First-principles data

| formula | symmetry | system | functional | remark | result | measured |
|---|---|---|---|---|---|---|
| yttrium gallium silicide (Y<sub>2</sub>GaSi<sub>2</sub>) | P4/mbm | - | optPBE-vdW | doubtful: the k-mesh, or the interpolation on it, may be too coarse | DOS within ~0.2 eV of E<sub>F</sub> 0.424 states/eV per atom | - |
| manganese cobalt germanide (Mn<sub>2</sub>CoGe) | F-43m | -2% biaxial strain in the (001) plane | PBEsol | - | DOS within ~0.2 eV of E<sub>F</sub> 0.780 states/eV per atom; mean Fermi velocity ⟨v<sub>F</sub>⟩ 1.276 10⁵ m/s; spin polarization near the Fermi level 93.49 %; largest single-site spin moment (m<sub>max</sub>) 2.574 μB; ΔE vs. the undeformed cell 5.017 meV atom⁻¹; mean in-plane stress σ<sub>∥</sub> (positive = tensile) -3.709 GPa | - |
| strontium titanium niobium oxide (Sr<sub>2</sub>TiNbO<sub>6</sub>) | I4/m | +2% uniaxial strain along [110] | BLYP | - | DOS within ~0.2 eV of E<sub>F</sub> 0.226 states/eV per atom | - |
| CHfN<sub>3</sub>Nb<sub>3</sub> | Pm-3m | - | HSE06 | - | DOS within ~0.2 eV of E<sub>F</sub> 0.425 states/eV per atom; Hill shear modulus 172.1 GPa; Young's modulus E in the Hill approximation 438.6 GPa; stiffness matrix element C11 627.4 GPa; stiffness matrix element C12 172.4 GPa; stiffness matrix element C44 142.6 GPa | - |
| intermetallic YCuMg<sub>5</sub> | P4/mmm | - | PBEsol | - | DOS within ~0.2 eV of E<sub>F</sub> 0.642 states/eV per atom; Hill shear modulus 21.68 GPa; Young's modulus E in the Hill approximation 56.11 GPa; stiffness matrix element C11 59.07 GPa; stiffness matrix element C12 43.92 GPa; stiffness matrix element C13 32.48 GPa | - |
| Zr8Pd | I4/mmm | - | r²SCAN | - | DOS within ~0.2 eV of E<sub>F</sub> 1.383 states/eV per atom; Hill shear modulus 18.78 GPa; Young's modulus E in the Hill approximation 53.00 GPa; stiffness matrix element C11 108.8 GPa; stiffness matrix element C12 102.0 GPa; stiffness matrix element C13 85.28 GPa | - |
| tin germanide (SnGe<sub>4</sub>) | R3m | at 1.5 GPa | r²SCAN | - | DOS within ~0.2 eV of E<sub>F</sub> 0.027 states/eV per atom | - |
| intermetallic MgTiAuAg | F-43m | - | r2SCAN+SOC | - | DOS within ~0.2 eV of E<sub>F</sub> 0.581 states/eV per atom; mean Fermi velocity ⟨v<sub>F</sub>⟩ 3.682 10⁵ m/s | - |
| FeAu3 | I4/mmm | - | r²SCAN | - | DOS within ~0.2 eV of E<sub>F</sub> 0.453 states/eV per atom; mean Fermi velocity ⟨v<sub>F</sub>⟩ 5.742 10⁵ m/s; spin polarization near the Fermi level -40.72 %; largest single-site spin moment (m<sub>max</sub>) 3.436 μB | FeAu3 (alloy, Fm-3m): ordered moment 3 μB (for Fe, SQUID magnetometry) |
| VNi5 | Cmmm | - | vdW-DF-cx | - | DOS within ~0.2 eV of E<sub>F</sub> 1.085 states/eV per atom | - |
| intermetallic ZrZn<sub>2</sub>Ga | I4/mmm | on the lattice of ZrAu2Ga | PBEsol | - | DOS within ~0.2 eV of E<sub>F</sub> 0.533 states/eV per atom; mean Fermi velocity ⟨v<sub>F</sub>⟩ 5.028 10⁵ m/s; Drude ħω_p (rms average over x, y and z) 4.936 eV; ab-plane unscreened plasma frequency 4.607 eV; Drude plasma energy ħω_p along the c axis 5.534 eV; ρ<sub>0λ</sub> averaged over transport directions 11.67 10⁻¹⁶ Ω m² | - |
| intermetallic Ti<sub>3</sub>Rh<sub>2</sub>CoAl<sub>3</sub> | P-62m | - | mBEEF | - | DOS within ~0.2 eV of E<sub>F</sub> 0.511 states/eV per atom; spin polarization near the Fermi level 11.12 %; largest single-site spin moment (m<sub>max</sub>) 0.685 μB | - |
| MgTaPt2 | Pmm2 | - | HSE06 | - | DOS within ~0.2 eV of E<sub>F</sub> 0.456 states/eV per atom; mean Fermi velocity ⟨v<sub>F</sub>⟩ 5.586 10⁵ m/s | - |
| copper zirconium arsenide (Cu<sub>2</sub>ZrAs<sub>2</sub>) | P-3m1 | - | WC | - | DOS within ~0.2 eV of E<sub>F</sub> 0.172 states/eV per atom | - |
| scandium titanium nitride (ScTi<sub>2</sub>N<sub>3</sub>) | Immm | - | HSE06 | - | DOS within ~0.2 eV of E<sub>F</sub> 0.280 states/eV per atom | - |
| magnesium palladium selenide (MgPd<sub>5</sub>Se) | P4/mmm | on the lattice of MgPd5Te | vdW-DF-cx | - | DOS within ~0.2 eV of E<sub>F</sub> 0.333 states/eV per atom | - |
| intermetallic ZrPdAg | P4/nmm | - | TM | - | DOS within ~0.2 eV of E<sub>F</sub> 0.638 states/eV per atom | - |
| Mn<sub>2</sub>P (dimanganese phosphide) | I4/mcm | - | WC | - | DOS within ~0.2 eV of E<sub>F</sub> 1.166 states/eV per atom | - |
| intermetallic ScGa<sub>2</sub> | Cmcm | - | PBEsol | - | DOS within ~0.2 eV of E<sub>F</sub> 0.550 states/eV per atom | - |
| intermetallic RhAg | P-3m1 | on the lattice of RhPd | PBEsol | - | DOS within ~0.2 eV of E<sub>F</sub> 1.036 states/eV per atom; mean Fermi velocity ⟨v<sub>F</sub>⟩ 3.539 10⁵ m/s; Drude ħω_p (rms average over x, y and z) 6.046 eV; ab-plane unscreened plasma frequency 6.386 eV; Drude plasma energy ħω_p along the c axis 5.302 eV; ρ<sub>0λ</sub> averaged over transport directions 7.708 10⁻¹⁶ Ω m² | - |
| BaSbAs | Amm2 | at 1.5 GPa | vdW-DF | doubtful | DOS within ~0.2 eV of E<sub>F</sub> 0.302 states/eV per atom | - |
| calcium iridium ruthenium germanide (CaIrRuGe<sub>2</sub>) | I-4m2 | - | LDA | - | DOS within ~0.2 eV of E<sub>F</sub> 0.486 states/eV per atom | - |
| LaPdGaZn | R3m | - | r²SCAN | - | DOS within ~0.2 eV of E<sub>F</sub> 0.790 states/eV per atom; mean Fermi velocity ⟨v<sub>F</sub>⟩ 4.171 10⁵ m/s; Drude ħω_p (rms average over x, y and z) 4.680 eV; ab-plane unscreened plasma frequency 5.246 eV; Drude plasma energy ħω_p along the c axis 3.266 eV; ρ<sub>0λ</sub> averaged over transport directions 12.25 10⁻¹⁶ Ω m² | - |
| Sc3Ru3Ge2Si | P-62m | - | PBEsol | - | DOS within ~0.2 eV of E<sub>F</sub> 0.302 states/eV per atom; Hill shear modulus 97.17 GPa; Young's modulus E in the Hill approximation 243.7 GPa; stiffness matrix element C11 306.7 GPa; stiffness matrix element C12 111.4 GPa; stiffness matrix element C13 113.0 GPa | - |